First-principles data

crystal & symmetry & system & theory & remark & result & experiment \\
\hline
Ag3W5 & Cmm2 & - & r²SCAN & - & volume 16.3 Å³ per atom & - \\
VBaAs2O8 & C2/m & - & CHGNet 0.3.0 (machine-learned potential) & - & shear modulus (Hill average) 23.57 GPa; Young's modulus (Hill average) 59.84 GPa; Poisson's ratio (Hill average) 0.270; longitudinal speed of sound in a polycrystal 4.191 km/s; transverse speed of sound in a polycrystal 2.354 km/s; elastic Debye temperature 315.1 K & - \\
C14H14N4O6 & P-1 & under 0.5 GPa & DD-RSH-CAM & - & computed band gap 5.83 eV & - \\
AuSc2Si3 & P-6m2 & - & PET-MAD-S 1.6 (machine-learned potential) & doubtful: it relaxed to a cell whose proportions differ from the given one's by over 8% & lowest optical phonon at the zone centre (negative if imaginary) 79.62 cm⁻¹ & - \\
CoAg2I4 & P-42m & moments aligned in the same direction & GGA-PBEsol & - & largest spin moment on one atom 2.298 μB & - \\
PbCu2BeTe4 & P1 & - & GGA-PBEsol & - & density of states within about 0.4 eV of the Fermi level 0.377 states/eV per atom; energy relative to the I-4 order 0.338 meV/atom & - \\
Mg4Au3Ga & R-3m & - & r²SCAN & - & volume 17.6 Å³ per atom & - \\
Pb3SnS4 & Pmm2 & -2.4% uniaxial strain along [010] & rev-vdW-DF2 & - & energy relative to the unstrained cell 2.892 meV/atom; uniaxial stress, positive in tension -1.335 GPa & - \\
CuV2 & Fmmm & - & MACE-MPA-0 (machine-learned potential) & - & shear modulus (Hill average) 62.83 GPa; Young's modulus (Hill average) 165.1 GPa; Poisson's ratio (Hill average) 0.314; longitudinal speed of sound in a polycrystal 5.696 km/s; transverse speed of sound in a polycrystal 2.966 km/s; elastic Debye temperature 422.2 K & - \\
4H-gallium selenide & - & -1.2% uniaxial deformation along [1-100] & r2SCAN+D3(BJ) & - & computed smallest direct gap 1.539 eV & GaSe (P63mc): band gap 3.5 eV (film, 1 layer, 77 K, scanning tunnelling spectroscopy) \\
GaNiMo6 & Pm-3 & - & SevenNet-0 (machine-learned potential) & - & longitudinal speed of sound in a polycrystal 6.258 km/s; transverse speed of sound in a polycrystal 3.117 km/s; elastic Debye temperature 420.3 K & - \\
TiCa3N3 & Cmcm & - & DFT-LDA & - & computed band gap 0.00 eV & - \\
Cd2CaS3 & C2/m & lattice parameters set to CaMg2S3 values & r²SCAN & - & computed smallest direct gap 2.337 eV & - \\
VMoReSe5Te & Cm & [010]–[100] shear strain: +5.4% & HSE06+D3 & - & mean distance to the nearest neighbour 2.480 Å; shortest distance from Re to its first shell of neighbours 2.471 Å; longest distance from Re to its first shell of neighbours 2.496 Å & - \\
cadmium titanate & Pnma & - & GGA-PBEsol & - & shear modulus (Hill average) 91.28 GPa; Young's modulus (Hill average) 238.6 GPa; Poisson's ratio (Hill average) 0.307; longitudinal speed of sound in a polycrystal 7.178 km/s; transverse speed of sound in a polycrystal 3.788 km/s & shear modulus 98 GPa (perovskite, isotropic aggregate), longitudinal speed of sound 7.22 km/s (perovskite structure, polycrystal, bulk density 6.331 g/cm3), transverse speed of sound 3.99 km/s (perovskite, isotropic aggregate) \\
germanium carbide & R3m & lattice parameters set to SiC values & PBEsol+D3(BJ) & - & computed band gap 1.99 eV & - \\
Ca2AgAuAs2 & Amm2 & - & GGA-PBEsol & - & computed band gap 0.00 eV & - \\
SrCu3O4 & P4/mmm & - & GGA-PBEsol & doubtful & formation energy -1.18 eV per atom & - \\
MgZn2O3 & P3m1 & - & HSE & - & computed band gap 2.81 eV & MgZn2O3 (alloy, P63mc): band gap 3.99 eV (film, optical transmission) \\
NiAg2 & P-3m1 & - & r²SCAN & - & formation energy 0.23 eV per atom & - \\
rutile germanium dioxide & P4_2/mnm & - & rigid-ion Morse (force field) & - & volume 9.4 Å³ per atom & volume 9.20 Å³/atom (diffraction) \\
IrMg2Ca & Cmcm & (001) plane strained biaxially by -1% & r²SCAN & - & density of states within about 0.2 eV of the Fermi level 0.385 states/eV per atom; energy relative to the unstrained cell 1.380 meV/atom; mean in-plane stress, positive in tension -0.981 GPa & - \\
HfMnCu2S4 & I-42m & (010) plane strained biaxially by +2% & HSE & - & net magnetic moment 0.00 μB per atom & - \\
GePBr & P6_3mc & under 2 GPa & rev-vdW-DF2 & - & lowest optical phonon at the zone centre (negative if imaginary) -54.59 cm⁻¹ & - \\
Ti5Co6Nb & Cmmm & under 8 GPa & r²SCAN & - & spin polarisation near the Fermi level 66.15 %; largest spin moment on one atom 1.381 μB & - \\
Al2GaN3 & Imm2 & - & B3LYP & - & computed band gap 5.11 eV & Al2GaN3 (alloy, P63mc): band gap 4.87 eV (film, optical transmittance and reflectance) \\
MnTaMoIr & F-43m & - & PBEsol+DMFT & - & largest lasting moment of a d shell in the paramagnet 3.079 μB; largest instantaneous moment of a d shell 3.378 μB & - \\
MnUBa2S6 & Fm-3m & - & SevenNet-l3i5 (machine-learned potential) & - & volume 24.1 Å³ per atom & - \\
HgLi2Br4 & Aem2 & - & HISS & - & computed band gap 3.74 eV & - \\
Ca3STe2 & P-3m1 & - & rSCAN & doubtful: it includes the strain energy of another functional's geometry & formation energy -2.04 eV per atom & - \\
VSn2Al3Ca3O14 & P321 & - & HSE & - & computed smallest direct gap 3.227 eV; median energy of the optical transitions 9.488 eV & - \\
K4InBrCl4 & Cm & +2.4% biaxial strain in the (001) plane & r²SCAN & - & hole mass (harmonic mean over directions) 1.091 m_e; energy relative to the unstrained cell 3.416 meV/atom; mean in-plane stress, positive in tension 0.771 GPa & - \\